Cr3PdN (Pm-3m): theory against experiment

### Lattice constant a
| source | value | notes |
|---|---|---|
| r²SCAN | 3.806 Å | calculated |
| measured | 3.889 Å | experimental column of Table 9.1 |